First-principles data

vdW-DF-C09 run on ZrSiO4 (zirconium orthosilicate) (I41/amd, no. 141), +1.5% biaxial strain in the (110) plane finished: calculated direct band gap = 4.842 eV
PBEsol run on ScIn2S4Br (C2/m) (remark: doubtful: the gap is so narrow that the bands may be crossed or inverted) finished: calculated direct band gap = 0.634 eV
HSE06 run on magnesium cadmium beryllium telluride (MgCd2Be2Te5) (I-4m2, no. 119), +1.12% shear strain between [001] and [110] finished: calculated direct band gap = 2.454 eV
PBEsol run on strontium tin telluride (Sr4SnTe5) (I4/mmm, no. 139), +0.75% uniaxial strain along [001] finished: calculated direct band gap = 0.815 eV
LAK run on magnesium zinc oxide (Mg5ZnO6) (P-6m2, no. 187), +2% biaxial strain in the (11-20) plane, other dimensions held finished: calculated direct band gap = 3.480 eV
HSE06 run on chalcopyrite magnesium silicon nitride, at 20 GPa finished: calculated direct band gap = 5.045 eV; vs experimental value: MgSiN2 (Pna21): smallest direct gap = 6.35 eV (film, optical transmittance)
LDA run on AlAsInP (Pmm2, no. 25), -1.5% uniaxial strain along [001] finished: calculated direct band gap = 0.898 eV
evGW0@r2SCAN run on GaIO6Pb (P312, no. 149) finished: calculated direct band gap = 4.707 eV